DFT results

PBEsol+SOC run on Fe3Mn in P2/m finished: total magnetic moment per atom = 1.79 μB/atom
r2SCAN run on Cu2 Ta1 in Fd-3m, +0.8% equibiaxial strain in (110) finished: average DOS within approximately ±0.2 eV of the Fermi level = 1.769 states/eV per atom, total energy per atom referenced to zero strain = 1.196 meV per atom, average in-plane normal stress (+ tensile, − compressive) = 1.874 GPa
MACE-MPA-0 (machine-learned potential) run on Al5 Ti1 W2 in P4/mmm finished: average volume per atom = 14.9 Å^3/atom
HSE06 run on ordered Cd0.2Hg0.6Mg0.2Te in R3m, under 6 GPa pressure finished: computed energy gap = 0.88 eV
r2SCAN run on B6 Sc1 Ti2 in P6/mmm finished: average volume per atom = 9.0 Å^3/atom
HSE06 run on monoclinic ZrO2 in P21/c, +3% shear strain between [010] and [100] finished: computed smallest direct gap = 5.343 eV, total energy per atom referenced to zero strain = 4.338 meV per atom, shearing stress (τ) = 3.939 GPa; vs lab value: unstrained ZrO2 (monoclinic, P21/c): smallest direct gap 5.3 eV (electron energy loss spectroscopy)
PBEsol run on Lu2 Na1 Nb1 O6 in R3, R3 atomic arrangement with 75% mixed pairs finished: energy difference ΔE with respect to the R3 arrangement having 100% dissimilar-atom pairs = -16.36 meV per atom
r2SCAN run on C1 Hf1 N3 Zr3 in P4/mmm finished: crystal density = 8.629 g/cc, average distance from each atom to its closest neighbor = 2.299 angstrom, a = 4.602 angstrom, lattice parameter c = 4.599 angstrom, mean Zr-site bond distance (CN = 6) = 2.301 angstrom